We ran HSE06 hybrid DFT on hexagonal PbThF6 in P-6m2 and found that its calculated minimum direct energy gap is 5.81 eV.
When double perovskite Cs2NaTbCl6 is calculated with HSE06 hybrid DFT (remark: 4f levels left out), the calculated minimum direct energy gap is 6.55 eV.
When rhombohedral Sc3RhO6 in R-3 is calculated with r2SCAN meta-GGA, the calculated minimum direct energy gap is 2.28 eV.
We ran r2SCAN meta-GGA on pyrochlore La2Sn2O7 and found that its calculated minimum direct energy gap is 3.52 eV. Experiment gives it an optical gap of 3.93 eV (cubic, hydrothermal powder, 13 nm crystallites, from absorption edge, UV-vis diffuse reflectance).
When cubic AuAl5S8 in F-43m is calculated with HSE06 hybrid DFT, the calculated minimum direct energy gap is 2.17 eV.
When KCu3S2 in C2/m is calculated with r2SCAN meta-GGA, the calculated minimum direct energy gap is 0.84 eV. Measurements on it find a band gap of 1.46 eV (powder, UV-vis absorption).
When InIrV2O8 in C2/m is calculated with HSE06 hybrid DFT, the calculated minimum direct energy gap is 2.65 eV.
We ran HSE06 hybrid DFT on monoclinic In2Te3 in Cc and found that its calculated minimum direct energy gap is 1.31 eV. In experiments on In2Te3 (F-43m), the smallest direct gap is 1.14 eV (298 K).